Calculated properties

TiZr2SiO8 (space group Cmmm), -2% uniaxial strain along [100]
functional: MACE-MPA-0 (machine-learned potential)
average volume per atom: 11.1 Å3/atom

Ir2Pd (space group I4/mmm), +1.6% biaxial strain in the (001) plane
functional: SCAN
D(E) averaged from about 0.2 eV below to about 0.2 eV above E_F: 1.075 states/eV per atom
mean Fermi speed: 4.487 10⁵ m/s
strain energy per atom: 10.05 meV per atom
average in-plane normal stress (+ tensile, − compressive): 7.143 GPa

CrPS4, sheet, -0.5% biaxial strain in its plane
functional: DFT-PBE
ionisation energy: 5.76 eV

LiNi3Cu3Ga (space group Amm2), on the lattice of LiNi3Cu3Sn
functional: r2SCAN+rVV10
D(E) averaged from about 0.2 eV below to about 0.2 eV above E_F: 0.554 states/eV per atom

Na3SbSeS3 (space group R3m), -2.25% biaxial strain in the (0001) plane, other dimensions held
functional: DFT (r2SCAN)
theoretical band gap: 2.11 eV

ZnCd2Pd (space group Pmm2)
functional: MACE-MPA-0 (machine-learned potential)
Hill shear modulus: 22.98 GPa
Hill-averaged Young's modulus: 62.28 GPa
polycrystalline Poisson's ratio ν (Hill average): 0.355
longitudinal sound speed in the polycrystalline material: 3.339 km/s
transverse sound velocity v_t of the polycrystalline aggregate: 1.582 km/s
θ_D from the mean sound velocity: 202.4 K

ZrGeO4 (space group Pmmm)
functional: DFT-PBE
CBM effective mass: 0.26 mₑ

NaSb (space group P21/c), -0.8% biaxial strain in the (100) plane
functional: r2SCAN+rVV10
CBM effective mass: 0.29 mₑ

Sn (space group P63/mmc)
functional: DFT (LDA)
D(E) averaged from about 0.2 eV below to about 0.2 eV above E_F: 0.047 states/eV per atom

wurtzite AlAs (space group P63mc), +1.5% biaxial strain in the (0001) plane
functional: DFT (LDA)
remark: without LO-TO splitting
highest phonon wavenumber at q = 0 (without LO–TO splitting): 357 cm⁻¹
measured: unstrained AlAs (zinc blende, F-43m): highest zone-centre phonon 363 cm⁻¹ (Raman)

MgCu2 (space group Fd-3m)
functional: EAM (force field)
remark: without LO-TO splitting
highest phonon wavenumber at q = 0 (without LO–TO splitting): 286 cm⁻¹

Al5CuNiPt2 (space group P3m1), at 1.5 GPa
functional: DFT-PBE
D(E) averaged from about 0.2 eV below to about 0.2 eV above E_F: 0.520 states/eV per atom

AlCoAg (space group I4mm), +4.5% biaxial strain in the (001) plane
functional: MACE-MPA-0 (machine-learned potential)
lowest zone-centre optic mode frequency (negative when imaginary): 104.4 cm⁻¹

rocksalt RbF
functional: DFT-PBE
E_f: -2.65 eV per atom
measured: formation enthalpy -549 kJ/mol (298 K)

B1 AgBr, +1% biaxial strain in the (111) plane, other dimensions held
functional: GFN1-xTB (tight binding)
CBM effective mass: 0.63 mₑ
measured: unstrained AgBr (Fm-3m): electron mass 0.29 m_e (weighted average over directions)

ordered Sc0.5Ga0.5N (space group R-3m), on the lattice of ScInN2
functional: DFT (r2SCAN)
theoretical direct gap E_g,dir: 2.209 eV

NbAg3 (space group Pm-3m)
functional: DFT-PBE
density: 9.458 g/cc
⟨d_NN⟩: 2.957 Å
cell length a: 4.182 Å
mean distance d_avg of the 12 nearest atoms from the Nb site: 2.957 Å

Nb2TiHf2N5 (space group R3m)
functional: PET-OMat-S (machine-learned potential)
remark: without LO-TO splitting
highest phonon wavenumber at q = 0 (without LO–TO splitting): 541 cm⁻¹

pyrite-type PtAs2
functional: DFT (r2SCAN)
average volume per atom: 18.1 Å3/atom
measured: volume 17.71 Å³/atom (diffraction)

CaF2 (space group Fm-3m)
functional: PET-OMat-S (machine-learned potential)
average volume per atom: 14.0 Å3/atom
measured: volume 13.59 Å³/atom (diffraction)

gamma-HMnO2 (space group P21/c), at 8 GPa
functional: DFT (r2SCAN)
maximum atom-resolved spin moment: 3.643 μ_B

SnNiLa2O6 (space group P21/c), spins ferromagnetic
functional: r2SCAN+rVV10
E_f: -2.77 eV per atom

Al2Ga6TeSe7 (space group P3m1), at 4 GPa
functional: PBE+D3(BJ)
average volume per atom: 22.9 Å3/atom

fcc Ti
functional: DFT (r2SCAN)
D(E) averaged from about 0.2 eV below to about 0.2 eV above E_F: 1.560 states/eV per atom
mean Fermi speed: 3.497 10⁵ m/s
Hill shear modulus: 39.87 GPa
Hill-averaged Young's modulus: 106.9 GPa
elastic tensor component C11: 137.0 GPa
elastic tensor component C12: 99.05 GPa
measured: Ti (P63/mmc): shear modulus 43.8 GPa (293 K), Young's modulus 110 GPa (approximate)

PtSn2TiSe8 (space group C2/m)
functional: WC
E_f: -0.53 eV per atom

LiO8 (space group C2/m), +1% biaxial strain in the (001) plane
functional: PBE+D3(BJ)
cell length a: 8.072 Å
b: 6.042 Å
lattice parameter c: 4.213 Å
density: 2.352 g/cc
⟨d_NN⟩: 1.346 Å
shortest O–neighbor distance in the first coordination shell: 1.244 Å

TiPbSr2O6 (space group P4/mmm)
functional: SevenNet-l3i5 (machine-learned potential)
average volume per atom: 13.9 Å3/atom

Li4MgGeO4 (space group C2/m)
functional: DFT-PBEsol
theoretical band gap: 0.40 eV

Ga2Sr (space group P6/mmm), -3% uniaxial strain along [1-100]
functional: optB88-vdW
average volume per atom: 25.8 Å3/atom

MnLiAs (space group P4/nmm), +0.5% biaxial strain in the (001) plane
functional: DFT-PBEsol
maximum atom-resolved spin moment: 3.365 μ_B
strain energy per atom: 0.173 meV per atom
average in-plane normal stress (+ tensile, − compressive): 0.520 GPa
measured: unstrained MnLiAs (tetragonal, antiferromagnetic, P4/nmm): ordered moment 3.72 μB (for Mn, 1.6 K, neutron powder diffraction)

ordered GeS0.5Te0.5 (space group Pm)
functional: DFT-PBE
lowest zone-centre optic mode frequency (negative when imaginary): 56.89 cm⁻¹

Hf8O13 (space group R-3), -0.8% biaxial strain in the (10-10) plane
functional: PET-MAD-S 1.6+D3(BJ) (machine-learned potential)
average volume per atom: 13.9 Å3/atom